Calculations on NaCl (P63/mmc) with HISS yield an atomic volume of 27.1 Å³ per atom. Experiment gives NaCl (Fm-3m) a volume of 22.42 Å³/atom (295 K, diffraction).
Calculations on monoclinic Pt2InF8 (C2/m, No. 12) (+2% biaxial strain parallel to (010)) with PET-OMat-S (machine-learned potential) yield an atomic volume of 16.9 Å³ per atom.
Calculations on CsInBr2 (R-3m) (+0.75% biaxial strain in the (0001) plane) with B1WC yield an atomic volume of 40.6 Å³ per atom.
With r2SCAN+D3(BJ), we obtain for hexagonal WPtMo2S8 (P-6m2, No. 187) an atomic volume of 18.3 Å³ per atom.
With optB88-vdW, we obtain for tetragonal CsKMgSe2 (I-4m2, No. 119) an atomic volume of 34.2 Å³ per atom.
With rMS-RPBEl, we obtain for AlPd3 (Pm-3m) an atomic volume of 14.5 Å³ per atom.
With PET-MAD-S 1.6 (machine-learned potential), we obtain for monoclinic HgSnZn2Te4 (C2/m, No. 12) an atomic volume of 26.7 Å³ per atom.
With mBEEF, we obtain for orthorhombic ordered Hf0.5Zr0.5AuAl (Amm2, No. 38) an atomic volume of 18.1 Å³ per atom.
Calculations on cubic ZrAu2Al (Fm-3m, No. 225) with r2SCAN+rVV10 yield an atomic volume of 17.9 Å³ per atom.
With AM05, we obtain for tetragonal AuAg2In (I4/mmm, No. 139) an atomic volume of 17.8 Å³ per atom.
With Stillinger-Weber (force field), we obtain for trigonal Cd2Zn4S3Se3 (P3m1, No. 156) an atomic volume of 22.9 Å³ per atom.
With r2SCAN meta-GGA, we obtain for orthorhombic SiO2 (Ibam, No. 72) an atomic volume of 12.9 Å³ per atom. Measurements on SiO2 (P3221) find a volume of 13.03 Å³/atom (diffraction).
Calculations on monoclinic Mg2Cd2Zn2TeSe5 (Pm, No. 6) with GGA-PBEsol yield an atomic volume of 26.5 Å³ per atom.
With r2SCAN meta-GGA, we obtain for PbS2 (I4/mcm) an atomic volume of 23.8 Å³ per atom.
With SG4, we obtain for tetragonal In3N2As (I-4m2, No. 119) an atomic volume of 19.0 Å³ per atom.
Calculations on trigonal KLiZnTe2 (P3m1, No. 156) with LAK yield an atomic volume of 30.5 Å³ per atom.